When H2O3Sn [Cm] is calculated with r2SCAN+rVV10, the theoretical density is 4.44 g/cm^3, the formation energy with respect to competing phases is 89 meV per atom and the E_coh is 4.20 eV per atom.
When Nb4SiTe4 [Pbam] is calculated with r2SCAN+rVV10, the total magnetic moment per atom is 0.00 μ_B/atom.
We ran r2SCAN+U on AgFeF5 (silver iron fluoride) [C2/m] and found that its E_f is -2.06 eV per atom.
We ran DFT (r2SCAN) on CK3O8V [Cm] and found that its E_f is -1.81 eV per atom.
As measured, MnO3Ti (pyrophanite, R-3) has a formation enthalpy of -1358.6 kJ/mol, or -2.8162 eV/atom (298.15 K). We ran DFT (r2SCAN) on LiNbO3-type MnO3Ti and found that its E_f is -2.79 eV per atom.
Measurements on B2O3 (amorphous) find a Young's modulus of 17 GPa. Measurements on B2O3 (amorphous, glass) find a shear modulus of 6.7 GPa (ultrasonic). When beta-B2O3 is calculated with r2SCAN+U, the modulus of rigidity (G) is 171 GPa and the Young's modulus is 386 GPa.
When Ba2CoO7Si2 [P-42_1m] is calculated with r2SCAN+U, the theoretical bandgap energy is 3.85 eV.
When CuMo2O7 (copper molybdenum oxide) [P-1] is calculated with DFT (r2SCAN), the max. atomic moment is 0.67 μB, the μ0M is 0.00 T and the energy change from FM to the most stable non-FM ordering is -5 meV per magnetic atom.
When NaFeF4 [P21/c] is calculated with r2SCAN+U, the E_f is -2.79 eV per atom.
We ran an optimally tuned hybrid (PBE-based, with a spin-orbit correction) on AuAlTe2 (gold aluminum telluride) [Ibam] and found that its theoretical Eg^dir − Eg (optimally tuned hybrid) is 0.00 eV.
We ran DFT (r2SCAN) on LiMn4Zn4Ge4 (lithium manganese zinc germanide) [Imm2] and found that its E_f is -0.07 eV per atom.
When LuSe2 (lutetium selenide) [P2_1/c] is calculated with hybrid DFT (HSE06), the theoretical bandgap energy is 0.55 eV.
When BCFeV [Cmcm] is calculated with DFT (r2SCAN), the theoretical density is 6.36 g/cm^3, the E_coh is 6.19 eV per atom and the density of states at the Fermi energy is 0.363 per eV per atom.
As measured, B2K3O12Ta3 (P-62m) has a band gap of 4.0 eV (powder, polymerisable complex gel synthesis). When B2K3O12Ta3 [P-62m] is calculated with DFT (r2SCAN), the theoretical Eg^dir is 3.33 eV.
We ran hybrid DFT (HSE06) on PbLu2Se4 (lead lutetium selenide) [C2/m] and found that its theoretical Eg^dir is 2.69 eV.
We ran r2SCAN+rVV10 on Ag2PdBr6 (silver palladium bromide) [P-31c] and found that its theoretical bandgap energy is 0.14 eV.
When Sr5Cr5O14 (strontium chromium oxide) [R-3m] is calculated with r2SCAN+U, the max. atomic moment is 2.30 μB, the μ0M is 0.00 T, the magnitude of the spin polarisation of the Fermi-level density of states is 99 % and the energy change from FM to the most stable non-FM ordering is -68 meV per magnetic atom.
When AlBr5Sb2Te2 [P-1] is calculated with r2SCAN+D4, the theoretical density is 4.23 g/cm^3 and the formation energy with respect to competing phases is 43 meV per atom.
When BaAg2As2 (I4/mmm) is measured, the volume is 23.02 Å³/atom (295 K, diffraction). We ran hybrid DFT (HSE06) on BaAg2As2 [I4/mmm] and found that its volume per atom is 23.6 Å3/atom.
We ran r2SCAN+rVV10 on Tl2CN2 [C2/m] and found that its E_f is 0.06 eV per atom.
We ran DFT (r2SCAN) on CsAuSb (cesium gold antimonide) [Cmce] and found that its theoretical bandgap energy is 0.84 eV.
When ScTi3Se8 [P-3m1] is calculated with DFT (r2SCAN), the theoretical density is 4.89 g/cm^3, the formation energy with respect to competing phases is 46 meV per atom, the E_coh is 4.53 eV per atom and the density of states at the Fermi energy is 0.24 per eV per atom.
We ran DFT (r2SCAN) on LaAuGe (lanthanum gold germanide) [P6_3mc] and found that its theoretical density is 9.46 g/cm^3, its E_coh is 4.72 eV per atom and its density of states at the Fermi energy is 0.19 per eV per atom.
When ClGeI [P4mm] is calculated with rev-vdW-DF2, the E_f is -0.57 eV per atom.